Simulation summary

crystal & symmetry & case & observed & theory & remark & result \\
\hline
GeHfO$_{4}$ & Cmmm & - & GeHfO4 (I41/a): volume 10.34 Å³/atom (diffraction) & r²SCAN & - & volume 10.9 Å³ per atom \\
wurtzite BN & - & +0.8% equibiaxial strain in (10$\bar{1}$0) & - & revPBE & - & energy relative to the unstrained cell 2.429 meV/atom; mean in-plane stress, positive in tension 7.937 GPa \\
Na3As-type Li$_{3}$P & - & +3% equibiaxial strain in (0001) & - & HSE03 & - & calculated band gap 1.29 eV \\
HfWCN & P3m1 & - & - & rev-vdW-DF2 & - & density of states within about 0.2 eV of the Fermi level 0.342 states/eV per atom; mean Fermi velocity 4.107 10⁵ m/s \\
Ga$_{4}$Te$_{2}$SeS & P3m1 & - & - & PBEsol+D3(BJ) & doubtful: the gap is so narrow that the bands may be inverted & hole mass (harmonic mean over directions) 0.174 m_e \\
ZrN & P6$_{3}$/mmc & -0.5% [0001] uniaxial strain & - & PBEsol & - & lowest optical phonon at the zone centre (negative if imaginary) 181.4 cm⁻¹ \\
Cd6S5Se & P3m1 & - & - & HSE06@PBE & - & calculated smallest direct gap 1.514 eV \\
Ga$_{2}$AlAs$_{2}$Sb & Imm2 & -0.75% [100] uniaxial strain & - & PET-OMAD-S (machine-learned potential) & - & lowest optical phonon at the zone centre (negative if imaginary) 63.11 cm⁻¹ \\
Cs2TlAsBr6 & Fm-3m & - & - & PBE & - & volume 39.6 Å³ per atom \\
In$_{5}$BN$_{6}$ & Cm & - & - & PBEsol & - & formation energy -0.01 eV per atom \\
Ge & Cmcm & - & Ge (Fd-3m): bulk modulus 77 GPa (298 K) & PBE & - & bulk modulus 49 GPa \\
VSe2 & Imma & - & - & AM05 & - & magnetic moment 0.33 μB per atom \\
TaCrN$_{2}$ & P4/mmm & (001) biaxial strain, ε$_{∥}$ = +4.5%, ε$_{⊥}$ = 0 & - & optB86b-vdW & - & calculated band gap 0.00 eV \\
W & Im-3m & - & - & PET-OMAD-S (machine-learned potential) & - & energy relative to the fcc structure -498.1 meV/atom \\
NbMoTe$_{4}$ & - & nanosheet & - & PBEsol & - & density of states within about 0.2 eV of the Fermi level 0.358 states/eV per atom \\
SrTl & Pm-3m & - & - & PBEsol & - & formation energy -0.48 eV per atom \\
ZnWO$_{3}$ & R$\bar{3}$c & +1% [11$\bar{2}$0] uniaxial strain & - & PBEsol & - & calculated band gap 0.00 eV \\
Mn$_{5}$FeSn$_{2}$ & Amm2 & +2.4% equibiaxial strain in (010) & - & PBE & - & volume 14.2 Å³ per atom \\
RuCoIrPtSi$_{8}$ & Pmm2 & - & - & PBEsol & - & calculated band gap 0.00 eV \\
Al$_{2}$O$_{3}$ & R$\bar{3}$ & -1.5% equibiaxial strain in (0001) & unstrained Al2O3 (R-3c): band gap 8.8 eV & HSE06 & - & calculated band gap 7.79 eV \\
VNbO$_{4}$ & I$\bar{4}$m2 & antiferromagnetic order between adjacent (001) planes & - & PBE+rVV10L & doubtful: it includes the strain energy of another functional's geometry & energy relative to the ferromagnetic start 10.80 meV per V atom \\
CoAg$_{2}$Cu & P$\bar{6}$m2 & +0.5% equibiaxial strain in (0001) & - & WC & - & magnetic moment 0.45 μB per atom \\
ordered WS$_{1.5}$Te$_{0.5}$ & Pmc2$_{1}$ & -2.4% [100] uniaxial strain & - & HSE06@PBE & - & calculated band gap 1.25 eV \\
Fe4NiMgO8 & R3m & ε_biax = -1.6% in the (0001) plane & - & r²SCAN & not the ground state & lattice constant a 5.876 Å; lattice constant c 14.71 Å; density 4.919 g/cm³; mean distance to the nearest neighbour 1.943 Å; shortest distance from O to its first shell of neighbours 1.897 Å; longest distance from O to its first shell of neighbours 2.069 Å \\